When BaWN3 (P2_1/c) is calculated with HSE06+D3, the theoretical band gap is 2.30 eV.
When tetradymite-type Bi2Te2Se (R-3m) is calculated with hybrid DFT (HSE06), the theoretical band gap is 0.76 eV. In the lab, it shows a band gap of 0.3 eV (kawazulite, rhombohedral tetradymite-type, single crystal, 295 K, infrared reflectance with Kramers-Kronig analysis).
When YTiSbO6 (Pna21) is calculated with hybrid DFT (HSE06), the theoretical band gap is 4.53 eV.
We ran DD-RSH-CAM on phenakite-type BeP2N4 and found that its theoretical band gap is 6.68 eV.
When corundum-type In2O3 (R-3c) is calculated with PBE0, the theoretical band gap is 3.47 eV. Experimentally, In2O3 (R-3c) has a band gap of 3.0 eV (corundum type, approximate).
We ran DD-r2SCANH with spin-orbit coupling on K2PdO2 (Immm) and found that its theoretical band gap is 4.33 eV.
We ran DFT (r2SCAN) on MgBeSn2P4 (I-4) and found that its theoretical band gap is 1.45 eV.
We ran hybrid DFT (HSE06) on Gd5Ru2O12 (C2/m) and found that its theoretical band gap is 2.11 eV.
When Th2N2S (P-3m1) is calculated with r2SCANh, the theoretical band gap is 2.37 eV.
When Rb3FeO3 (C2/m) is calculated with hybrid DFT (HSE06), the theoretical band gap is 3.53 eV.
When orthorhombic Sc2Mo3O12 is calculated with hybrid DFT (HSE06), the theoretical band gap is 5.22 eV.
When Li3SbSe4 (Pmn2_1) is calculated with r2SCANh, the theoretical band gap is 2.52 eV.